Compound & Space group & Case & Functional & Remark & Calculated Eg [eV] & expt. \\
\hline
SiC₇ & P4̄3m & - & GFN1-xTB (tight binding) & - & 4.6 & - \\
hafnium platinum sulfide HfPtS₄ & P2/m & atomically thin sheet, 1 ML & HSE06 & doubtful: the cell's symmetry or starting geometry may have kept it from a lower structure & 1.6 & - \\
CuPt-ordered In₂PAs & R3m & (112̄0) face, thickness t = 4.2 Å & HSE06@PBE & - & 2.3 & - \\
orthorhombic calcium chloride & Pnnm & (010) face, thickness t = 9.6 Å & HSE06@PBE & - & 6.8 & bulk CaCl2 (Pnnm): band gap = 10.5 eV (single crystal, XPS and quantum yield) \\
Al2Ge2O7 & C2/c & (001) surface, 4.6 Å film & r2SCAN+rVV10 & - & 3.9 & - \\
Na3PN2O6 & Imm2 & (010) surface, 5.2 Å film & revPBE & - & 2.5 & - \\
marcasite-type iron diselenide & - & (100) face, thickness t = 16.5 Å & PBEsol & - & 0.0 & bulk FeSe2 (orthorhombic, Pnnm): band gap = 1.0 eV \\
yttrium scandium indium nitride Y₃Sc₂InN₆ & - & film, in (010) orientation,, approximately 7 Å in thickness, {110}-oriented in the parent tetragonal frame, gallium in place of the outermost yttrium & AM05 & - & 0.0 & - \\
Ga₅P₂As₃ & Cm & (010) face, thickness t = 7.9 Å & HSE06@PBE & - & 1.7 & bulk GaAs0.6P0.4 (alloy, F-43m): band gap = 1.91 eV (300 K) \\
BiSbGa2Te6 & Pm & sheet, 2 layers & HSE06@PBE & - & 0.6 & - \\
strontium zirconium titanium oxide Sr₂ZrTiO₆ & I4/m & (100) face, thickness t = 5.7 Å & PBE & - & 3.5 & - \\
ZrSSe & P3m1 & atomically thin sheet, 1 ML & HSE06@PBE & - & 1.5 & ZrSSe (P-3m1): band gap = 1.46 eV (single crystal, n-type, approximate) \\